gaseous SnF3Br⁺, doublet, cation of: bromotrifluorotin by ωB97X-D3(BJ) → Hirshfeld charge on the Sn atom 1.03 e, Hirshfeld charge on each F atom -0.18 e, Hirshfeld charge on the Br atom 0.52 e, Hirshfeld spin population on the Sn atom 0.03, Hirshfeld spin population on each F atom 0.00, Hirshfeld spin population on the Br atom 0.97
gaseous NiCl2(NCMe), NCMe: acetonitrile by PBE0-D3(BJ) → Ni-Cl distance (centre to ligand) 2.121 Å, Ni-N distance (centre to ligand) 1.965 Å, intrinsic atomic orbital charge on the central Ni 1.18 e, Bader charge on the central Ni 1.14 e
the reaction CCHC* → CHC* + C* on Rh(111) precovered with 13.9 O per nm², 1.01 nm² cell by optB88-vdW//rev-vdW-DF2 (remark: the same calculation in rev-vdW-DF2 missed its lab check on clean surfaces' barriers; the surface itself rearranges; the layer rearranges into a higher form than its reference, and a lower one may exist; an adsorbed state may be short-lived; the saddle has no imaginary mode on a rigid slab; the barrier may be too low, as DFT didn't follow the whole path) → activation barrier from the adsorbed reactant 2.03 eV
isolated neutral Sr–Sr atom pair, lowest state found, head-on (180° c.m. scattering), c.m. energies by scalar-relativistic CCSD(T) (remark: not checked against measurements) → distance of closest approach (at 1000 eV) 0.637 Å
amorphous In-Ga-Zn oxide (In:Ga:Zn = 3:1:2), Zn atom (bonded to 4 O; 3.82 Å from the defect) at an O vacancy holding one H (charge +1; as H on metal; the missing O was bonded to 2 In and 2 Zn; nearest metals Zn at 1.8 Å, In at 2.1 Å, In at 2.5 Å, Zn at 2.6 Å and In at 3.1 Å) by LAK on r²SCAN geometries (remark: such values missed their lab check; a learned potential made the glass) → quadrupole coupling C_Q of ⁶⁷Zn 20.0 MHz
SiCl on Si-terminated t-MoSi₂(112), 1.24 nm² surface supercell by rev-vdW-DF2 (remark: not checked against measurements; the surface itself rearranges; may be far too high, as forms that rebuild the surface were set aside) → mean formation energy per adsorbate (4.8 per nm², against SiH4(g), HCl(g) and H2(g)) -1.25 eV, mean formation energy per adsorbate (6.5 per nm², against SiH4(g), HCl(g) and H2(g)) -1.22 eV
vacuum-separated ZrO₂ (110) slab containing 6 cation planes and constructed from the tetragonal structure (space group P42/nmc), orientation given for a 3.6 × 3.6 × 5.2 Å bulk cell, each surface carrying 2 adsorbed HF per 26 Å² by one-shot HSE06 on r²SCAN+rVV10 orbitals and geometries (remark: not checked against measurements; sensitive to the arrangement of H; the k-mesh can miss a band edge) → electron affinity (from the bulk band edge, mean of both faces) 2.51 eV
alpha-V2O5 in Pmmn by rev-vdW-DF2 (remark: has imaginary modes) → volume 13 Å³ per atom [expt.: volume 12.80 Å³/atom (292 K, diffraction)]